Computed values

DFT (PBE) run on TaHfAlO6 (space group #12) finished: density = 6.99 g/cc, energy relative to the most stable decomposition products = 81 meV per atom, cohesive energy of the solid = 7.10 eV atom⁻¹
r2SCAN meta-GGA run on L11 PtCo finished: mean atomic volume = 13.4 Å³/atom [lab value: PtCo (P4/mmm): volume 13.34 Å³/atom (diffraction)]
harmonic phonons (r²SCAN+U+rVV10, with PBEsol+U's Born charges) run on Sr4FeO5 (space group Pmmm) finished: r2SCAN+U frequency of the lowest zone-center optical mode (imaginary reported as negative) = 36 cm^-1, ω_max(Γ) (r2SCAN+U, no LO-TO splitting) = 687 cm^-1, r2SCAN+U frequency of the lowest cell-doubling zone-boundary phonon (imaginary modes listed as negative) = 21 cm^-1, lowest phonon frequency ω_min in r2SCAN+U (negative if imaginary, otherwise set to 0) = 0 cm^-1, maximum phonon frequency (r2SCAN+U) = 760 cm^-1, mean phonon wavenumber at the r²SCAN+U level = 243 cm^-1
DFT (PBE) run on ZnS2 (space group Pa-3) finished: density = 3.98 g/cc, energy relative to the most stable decomposition products = 175 meV per atom, cohesive energy of the solid = 2.78 eV atom⁻¹
r²SCAN+rVV10 run on EuSiF6 (space group #148) (remark: the magnetic order is undecided) finished: site magnetic moment (max.) = 6.80 μ_B, volume magnetization μ0M = 0.79 T, energy of the lowest non-ferromagnetic order relative to the ferromagnetic state = 0.0 meV per magnetic atom
r²SCAN+U run on Ti5Mn3O12 (space group #1) finished: mean atomic volume = 10.8 Å³/atom
r2SCAN meta-GGA run on NiTa5Si2 (space group #140) finished: density = 13.50 g/cc, cohesive energy of the solid = 7.17 eV atom⁻¹, total DOS at the Fermi energy = 0.82 per eV per atom
r²SCAN+rVV10 run on KRb2CsS4 (space group #156) finished: density = 2.88 g/cc, energy relative to the most stable decomposition products = 14 meV per atom, cohesive energy of the solid = 3.07 eV atom⁻¹
r2SCAN meta-GGA run on Ti2Sc2B5C (space group #164) finished: mean atomic volume = 10.3 Å³/atom
r2SCAN meta-GGA run on Lu2B4O12C2 (space group #2) finished: density = 4.30 g/cc, energy relative to the most stable decomposition products = 116 meV per atom, cohesive energy of the solid = 6.65 eV atom⁻¹
HSE06 hybrid DFT run on BeHBO3 (space group #9) finished: computed minimum direct band gap = 8.78 eV
r²SCAN+U run on MnLiF3 (space group #161) finished: density = 3.60 g/cc, energy relative to the most stable decomposition products = 18 meV per atom
r²SCAN+U run on TiCoAs2O6 (space group #122) finished: density = 4.01 g/cc
r2SCAN meta-GGA run on europium tantalate (space group #88) finished: mean atomic volume = 12.8 Å³/atom
r²SCAN+U run on Fe4MnKCsO9 (space group #63) finished: site magnetic moment (max.) = 3.97 μ_B, volume magnetization μ0M = 0.00 T, energy of the lowest non-ferromagnetic order relative to the ferromagnetic state = -182 meV per magnetic atom
PBE0 run on KBF2O2H2 (space group #19) finished: Eg^PBE0 = 8.85 eV
r2SCAN meta-GGA run on PuRb2O4 (space group #139) finished: computed minimum direct band gap = 0.73 eV
a study of an altermagnet's splitting in HSE06 (with r²SCAN's k-mesh correction) run on Fe2Ag2TeSe3 (space group #5) (remark: from a coarse k-mesh) finished: mean AM spin splitting at the HSE06 level = 0.095 eV
r2SCAN meta-GGA run on Co2TaGa (space group Fm-3m) finished: shear modulus of elasticity = 106 GPa, Young modulus = 275 GPa
r2SCAN meta-GGA run on caesium hexachlorotantalate (space group #15) finished: heat of formation = -1.86 eV atom⁻¹ [lab value: CsTaCl6 (phase not stated): formation enthalpy -1410 kJ/mol (single crystal, 298 K)]
r2SCAN meta-GGA run on Co3Fe2Mn (space group #164) finished: net spin moment = 2.33 μB per atom
r2SCAN meta-GGA run on magnesium carbodiimide (space group #166) finished: heat of formation = -0.76 eV atom⁻¹ [lab value: formation enthalpy -60.3 kcal/mol (298 K)]
r²SCAN+rVV10 run on Cs2Hg3Te4 (space group Ibam) finished: mean atomic volume = 38.3 Å³/atom
r2SCAN meta-GGA run on PbMgCa (space group #216) finished: heat of formation = -0.50 eV atom⁻¹
DFT (PBE) run on β-PbO2 (space group P42/mnm) finished: net spin moment = 0.00 μB per atom
DFT (PBE) run on WIn2O4 (space group #122) finished: heat of formation = -1.58 eV atom⁻¹
r2SCAN meta-GGA run on Be2Zr3C3 (space group #160) finished: computed band-gap energy = 0.00 eV
r²SCAN+U run on Mn2K3O8 (space group #166) finished: density = 2.95 g/cc, energy relative to the most stable decomposition products = 41 meV per atom, total DOS at the Fermi energy = 0.29 per eV per atom
HSE06 hybrid DFT run on SnRb2Br5Cl (space group #107) finished: computed band-gap energy = 2.18 eV
r²SCAN+rVV10 run on t-barium tin tetrafluoride finished: computed minimum vertical gap of the isolated monolayer minus its band gap = 0.43 eV, monolayer ionization potential = 5.95 eV, vacuum-level shift from one side of a freestanding layer to the other = 0.00 eV, computed ΔEg (free-standing 1L − bulk) = 0.73 eV, 2D magnetization M2D of a freestanding layer = 0 μB per nm²
r2SCAN meta-GGA run on CrGaMgS4 (space group #74) finished: heat of formation = -1.14 eV atom⁻¹
r2SCAN meta-GGA run on Co8P (space group Cmmm) (remark: the magnetic order is undecided) finished: site magnetic moment (max.) = 2.04 μ_B, volume magnetization μ0M = 1.49 T, magnitude of the spin polarisation P at the Fermi energy = 51 %, energy of the lowest non-ferromagnetic order relative to the ferromagnetic state = 3.7 meV per magnetic atom